Computed values

PET-OMat-S+D3(BJ) (machine-learned potential) gives W$_4$SSe$_6$Te [Cm] (remark: without LO-TO splitting) a top zone-centre optical mode of 390 cm-1.

DFT (PBEsol) gives HfZrTi$_2$O$_8$ [Cmm2] (-0.5% uniaxial strain parallel to [100]) a wavenumber of the lowest-lying optical phonon at the Brillouin zone centre (negative if imaginary) of 20.43 cm-1.

DFT (PBEsol) gives Rb2SbNbO6 [Fm-3m] a G$_{Hill}$ of 122.5 GPa, a Young's modulus (Voigt–Reuss–Hill average) of 297.6 GPa, an elastic stiffness constant C$_{11}$ of 370.2 GPa, an elastic stiffness constant C$_{12}$ of 75.21 GPa and an elastic stiffness constant C$_{44}$ of 108.2 GPa.

PW91 predicts that LiCaZn$_2$ [F$\bar{4}$3m] has a formation enthalpy of -0.2 eV atom⁻¹.

PET-OMat-S (machine-learned potential) predicts that ordered Cd$_{0.25}$Zn$_{0.75}$Se [Pm] has a cell volume per atom of 25 A^3/atom.

r2SCAN meta-GGA gives CaTi2CrO7 [P21/m] a highest spin moment of any atom of 2.090 μB.

PET-OMat-S (machine-learned potential) gives Co$_2$HfV$_2$ [I4/mmm] a formation enthalpy of 0.1 eV atom⁻¹.

revPBE gives nickel titanium [P4/nmm] a cell volume per atom of 14 A^3/atom. When TiNi (P21/m) is measured, the volume is 13.64 Å³/atom (diffraction).

DFT (PBE) gives CsCdClI$_2$ [Pmmm] a maximum distance from Cs to its first-shell neighbors of 4.487 Å.

SevenNet-0 (machine-learned potential) predicts that TiPtSi [F$\bar{4}$3m] (-0.8% isotropic strain within the (001) plane) has a strain-induced change in total energy of 0.848 meV per atom and a ⟨σ$_∥$⟩ (tension positive) of -0.978 GPa.

r2SCAN meta-GGA predicts that VMoSe$_3$Te [P3m1] (using the WMoSe$_3$Te cell parameters) has a total magnetic moment per atom of 0.2 μB/atom.

DFT (PBE) predicts that bcc titanium has a cell volume per atom of 17 A^3/atom. Experiment gives it a volume of 17.68 Å³/atom (298 K, diffraction).